Calculated properties

Formula & Space group & System & Functional & Remark & Result & experiment \\
\hline
NbCr3C4 & C2/m, monoclinic & no spin & r2SCAN & doubtful: it includes the strain energy of another functional's geometry & E − E(FM start) 432.0 meV per Cr atom & - \\
tetragonal WB & - & -3% uniaxial strain along [110] & PBEsol & - & average volume per atom 10.1 Å^3/atom & unstrained WB (I41/amd): volume = 10.27 Å³/atom (diffraction) \\